DFT results

r2SCAN meta-GGA run on monoclinic Ti₂AgAl₃ in P2/m finished: lattice parameter a = 3.954 Å, lattice parameter b = 3.921 Å, unit cell dimension c = 6.514 Å, crystal density = 4.910 g/cm³, ⟨dNN⟩ = 2.784 Å, average distance between Ag and its 12 nearest neighbours = 2.841 Å
r2SCAN meta-GGA run on tetragonal FeCo₂Rh in I4̄m2, pressure: 4 GPa finished: lattice parameter a = 3.630 Å, unit cell dimension c = 7.230 Å, crystal density = 9.643 g/cm³, ⟨dNN⟩ = 2.562 Å, Co-site bond length averaged over the 12 nearest neighbours = 2.563 Å
HSE06 hybrid DFT run on cubic RhPSe in P2₁3 finished: lattice parameter a = 5.787 Å, crystal density = 7.294 g/cm³, ⟨dNN⟩ = 2.315 Å [measured: a = 5.795 Å (pyrite type, 298 K, ordered), density = 7.26 g/cm³ (pyrite type, 298 K, ordered, X-ray density)]
r2SCAN meta-GGA run on monoclinic SnGeSi₂O₈ in P2/m finished: lattice parameter a = 4.375 Å, lattice parameter b = 2.856 Å, unit cell dimension c = 8.809 Å, crystal density = 5.665 g/cm³, ⟨dNN⟩ = 1.818 Å, conventional-cell β = 90.90 °
HSE06 hybrid DFT run on rhombohedral CdNiC₂O₆ in R3̄, (0001)-plane biaxial strain: +1% finished: lattice parameter a = 4.807 Å, unit cell dimension c = 15.51 Å, crystal density = 4.673 g/cm³, ⟨dNN⟩ = 1.466 Å, shortest C nearest-neighbour distance = 1.281 Å, longest center-to-vertex distance in the C coordination polyhedron = 1.281 Å
r2SCAN meta-GGA run on monoclinic Cd₂Hg₂ZnSe₅ in Cm, (001)-plane biaxial strain: -1.5% finished: lattice parameter a = 13.97 Å, lattice parameter b = 4.208 Å, unit cell dimension c = 10.54 Å, crystal density = 6.577 g/cm³, ⟨dNN⟩ = 2.570 Å, shortest Cd nearest-neighbour distance = 2.637 Å
r2SCAN meta-GGA run on rhombohedral WRu₃Si₄ in R3 finished: lattice parameter a = 6.701 Å, unit cell dimension c = 8.228 Å, crystal density = 9.333 g/cm³, ⟨dNN⟩ = 2.391 Å, shortest W nearest-neighbour distance = 2.454 Å, longest center-to-vertex distance in the W coordination polyhedron = 2.892 Å
r2SCAN meta-GGA run on cubic MgZrIrCo in F4̄3m finished: lattice parameter a = 6.279 Å, crystal density = 9.840 g/cm³, ⟨dNN⟩ = 2.719 Å
r2SCAN meta-GGA run on Nb2CuCS2 in P3m1, -1% biaxial strain in the (11-20) plane finished: lattice parameter a = 3.343 Å, unit cell dimension c = 8.914 Å, crystal density = 6.209 g/cm³, ⟨dNN⟩ = 2.210 Å, shortest Cu nearest-neighbour distance = 2.162 Å, longest center-to-vertex distance in the Cu coordination polyhedron = 2.287 Å
r²SCAN+D3(BJ) run on orthorhombic BrF₅ in Cmc2₁, pressure: 1.5 GPa finished: lattice parameter a = 6.143 Å, lattice parameter b = 6.928 Å, unit cell dimension c = 7.659 Å, crystal density = 3.564 g/cm³, ⟨dNN⟩ = 1.767 Å, shortest F nearest-neighbour distance = 1.714 Å [measured: BrF5 (Cmc21) at ambient pressure: density = 3.09 g/cm³ (212 K)]
r2SCAN meta-GGA run on YPdAl2 in Cmcm finished: lattice parameter a = 4.269 Å, lattice parameter b = 10.31 Å, unit cell dimension c = 6.912 Å, crystal density = 5.442 g/cm³, ⟨dNN⟩ = 2.646 Å
r2SCAN meta-GGA run on monoclinic Ru₂Co₂Ni in P2/m, (001)-plane biaxial strain: -2% finished: lattice parameter a = 4.426 Å, lattice parameter b = 2.553 Å, unit cell dimension c = 10.53 Å, crystal density = 10.67 g/cm³, ⟨dNN⟩ = 2.495 Å, shortest Co nearest-neighbour distance = 2.441 Å
HSE06 hybrid DFT run on monoclinic Cs₂SrMg₂S₄ in C2/m, (001)-plane biaxial strain: +1.6% finished: lattice parameter a = 16.62 Å, lattice parameter b = 4.321 Å, unit cell dimension c = 8.157 Å, crystal density = 3.189 g/cm³, ⟨dNN⟩ = 2.749 Å, shortest S nearest-neighbour distance = 2.392 Å
r2SCAN meta-GGA run on orthorhombic ordered HgSe₀.₇₅S₀.₂₅ in Amm2, pressure: 2 GPa finished: lattice parameter a = 4.331 Å, lattice parameter b = 10.44 Å, unit cell dimension c = 10.24 Å, crystal density = 7.683 g/cm³, ⟨dNN⟩ = 2.571 Å, shortest S nearest-neighbour distance = 2.507 Å
DFT (PBEsol) run on Rh4Ni in C2/m finished: lattice parameter a = 4.599 Å, lattice parameter b = 2.651 Å, unit cell dimension c = 10.76 Å, crystal density = 12.03 g/cm³, ⟨dNN⟩ = 2.592 Å, average distance between Ni and its 12 nearest neighbours = 2.603 Å
HSE06 hybrid DFT run on rhombohedral Al₆Si₅ in R3̄c, (0001)-plane biaxial strain: -0.8% finished: lattice parameter a = 11.19 Å, unit cell dimension c = 11.52 Å, crystal density = 2.410 g/cm³, ⟨dNN⟩ = 2.450 Å, shortest Si nearest-neighbour distance = 2.369 Å, longest center-to-vertex distance in the Si coordination polyhedron = 2.589 Å
r2SCAN meta-GGA run on rhombohedral Ni₃AgAu₂In₆ in R3̄, (0001)-plane biaxial strain: +3% finished: lattice parameter a = 7.450 Å, unit cell dimension c = 15.37 Å, crystal density = 9.216 g/cm³, ⟨dNN⟩ = 2.623 Å, shortest In nearest-neighbour distance = 2.686 Å, longest center-to-vertex distance in the In coordination polyhedron = 2.916 Å
HSE06 hybrid DFT run on Y2S3 in Fddd finished: lattice parameter a = 7.961 Å, lattice parameter b = 11.09 Å, unit cell dimension c = 23.56 Å, crystal density = 3.498 g/cm³, ⟨dNN⟩ = 2.714 Å [measured: Y2S3 (monoclinic, P21/m): density = 3.87 g/cm³ (theoretical density)]
r2SCAN meta-GGA run on tetragonal SnSSe in I4₁md finished: lattice parameter a = 7.556 Å, unit cell dimension c = 10.69 Å, crystal density = 5.000 g/cm³, ⟨dNN⟩ = 2.628 Å, shortest S nearest-neighbour distance = 2.594 Å, longest center-to-vertex distance in the S coordination polyhedron = 2.612 Å
r2SCAN meta-GGA run on Cd4Hg2S4TeSe in P1 finished: lattice parameter a = 7.392 Å, lattice parameter b = 7.394 Å, unit cell dimension c = 7.406 Å, crystal density = 5.942 g/cm³, ⟨dNN⟩ = 2.579 Å, shortest Cd nearest-neighbour distance = 2.533 Å
r2SCAN meta-GGA run on trigonal La₃YO₆ in P3m1 finished: lattice parameter a = 3.871 Å, unit cell dimension c = 12.11 Å, crystal density = 6.355 g/cm³, ⟨dNN⟩ = 2.377 Å
r2SCAN meta-GGA run on antiperovskite Sc₃InN finished: lattice parameter a = 4.455 Å, crystal density = 4.954 g/cm³, ⟨dNN⟩ = 2.412 Å, average distance between Sc and its 2 nearest neighbours = 2.227 Å [measured: a = 4.45 Å (powder)]
HSE06 hybrid DFT run on tetragonal SrMg₂Bi₂ in I4/mmm, (001)-plane biaxial strain: +2% finished: lattice parameter a = 4.653 Å, unit cell dimension c = 14.76 Å, crystal density = 5.759 g/cm³, ⟨dNN⟩ = 3.130 Å, shortest Sr nearest-neighbour distance = 3.773 Å, longest center-to-vertex distance in the Sr coordination polyhedron = 3.773 Å
DFT (PBEsol) run on rhombohedral NaEuS₂ in R3̄m finished: lattice parameter a = 4.036 Å, unit cell dimension c = 19.55 Å, crystal density = 4.319 g/cm³, ⟨dNN⟩ = 2.809 Å, average distance between Eu and its 6 nearest neighbours = 2.773 Å [measured: a = 4.042, c = 19.92 Å (α-NaFeO2 type, X-ray diffraction)]
r2SCAN meta-GGA run on orthorhombic ordered CdS₀.₅Te₀.₅ in Pmn2₁, pressure: 1.5 GPa finished: lattice parameter a = 4.357 Å, lattice parameter b = 8.752 Å, unit cell dimension c = 6.092 Å, crystal density = 5.497 g/cm³, ⟨dNN⟩ = 2.596 Å
r2SCAN meta-GGA run on SrMgC2O6 in R-3, -2% biaxial strain in the (0001) plane finished: lattice parameter a = 4.814 Å, unit cell dimension c = 16.87 Å, crystal density = 3.412 g/cm³, ⟨dNN⟩ = 1.484 Å, shortest Sr nearest-neighbour distance = 2.527 Å, longest center-to-vertex distance in the Sr coordination polyhedron = 2.527 Å
r2SCAN meta-GGA run on trigonal LaIrBiO₆ in P312 finished: lattice parameter a = 5.504 Å, unit cell dimension c = 5.057 Å, crystal density = 7.962 g/cm³, ⟨dNN⟩ = 2.045 Å
r2SCAN meta-GGA run on orthorhombic CsAs in Cmcm finished: lattice parameter a = 5.622 Å, lattice parameter b = 12.87 Å, unit cell dimension c = 4.329 Å, crystal density = 4.408 g/cm³, ⟨dNN⟩ = 3.136 Å
r2SCAN meta-GGA run on tetragonal MoPd₈ in I4/mmm finished: lattice parameter a = 8.263 Å, unit cell dimension c = 3.919 Å, crystal density = 11.76 g/cm³, ⟨dNN⟩ = 2.697 Å
r2SCAN meta-GGA run on tetragonal CsSrH₂F in P4/mmm, (001)-plane biaxial strain: +3% finished: lattice parameter a = 4.992 Å, unit cell dimension c = 4.731 Å, crystal density = 3.402 g/cm³, ⟨dNN⟩ = 2.632 Å, shortest F nearest-neighbour distance = 2.366 Å, longest center-to-vertex distance in the F coordination polyhedron = 2.366 Å
r2SCAN meta-GGA run on rhombohedral ordered Ga₀.₂₅Al₀.₇₅N in R3m, (0001)-plane biaxial strain: +1% finished: lattice parameter a = 3.144 Å, unit cell dimension c = 30.40 Å, crystal density = 3.958 g/cm³, ⟨dNN⟩ = 1.899 Å, shortest Ga nearest-neighbour distance = 1.939 Å, longest center-to-vertex distance in the Ga coordination polyhedron = 1.963 Å
r2SCAN meta-GGA run on monoclinic K₂Li₄LaAcAs₄ in C2/m, (001)-plane biaxial strain: -0.5% finished: lattice parameter a = 18.98 Å, lattice parameter b = 4.469 Å, unit cell dimension c = 7.795 Å, crystal density = 4.238 g/cm³, ⟨dNN⟩ = 2.815 Å, shortest La nearest-neighbour distance = 3.163 Å